HISS run on intermetallic CuAgZn2 (Fm-3m) (remark: without LO-TO splitting) finished: top optical phonon = 175 cm-1
hybrid DFT (HSE06) run on intermetallic Zr2MoPt (Fm-3m) (remark: without LO-TO splitting) finished: top optical phonon = 210 cm-1
DFT-PBEsol run on Si3P4 (P63/m) (remark: without LO-TO splitting) finished: top optical phonon = 533 cm-1; vs observed: Si3P4 (P-43m): highest zone-centre phonon 494 cm⁻¹ (nanostructure, infrared absorption)
DFT-PBEsol run on intermetallic Cu5Ga (Cmmm) (remark: without LO-TO splitting) finished: top optical phonon = 240 cm-1
DFT (r2SCAN) run on lanthanum yttrium iron silicide La2YFe3Si6 (C2/m) (remark: without LO-TO splitting) finished: top optical phonon = 387 cm-1
DFT (r2SCAN) run on cubic MgO2 (remark: without LO-TO splitting) finished: top optical phonon = 910 cm-1
DFT (r2SCAN) run on cubic diamond (C), uniaxial [110] strain of -1% (remark: without LO-TO splitting) finished: top optical phonon = 1349 cm-1; vs observed: unstrained C (diamond, Fd-3m): highest zone-centre phonon 1332 cm⁻¹ (single crystal, T2g, Raman)
DFT (LDA) run on MgYCu2 (Fm-3m) (remark: without LO-TO splitting) finished: top optical phonon = 245 cm-1
HSE06+D3(BJ) run on Cd6TeS5 (Cm) (remark: without LO-TO splitting) finished: top optical phonon = 330 cm-1
MACE-MPA-0+D3(BJ) (machine-learned potential) run on magnesium mercury zinc selenide MgHg2Zn3Se6 (P3m1) (remark: without LO-TO splitting) finished: top optical phonon = 299 cm-1
DFT-PBEsol run on BeZn4SeTe4 (R3m) (remark: without LO-TO splitting) finished: top optical phonon = 472 cm-1
PET-MAD-S 1.6 (machine-learned potential) run on SiGe4C (P3m1) (remark: without LO-TO splitting) finished: top optical phonon = 635 cm-1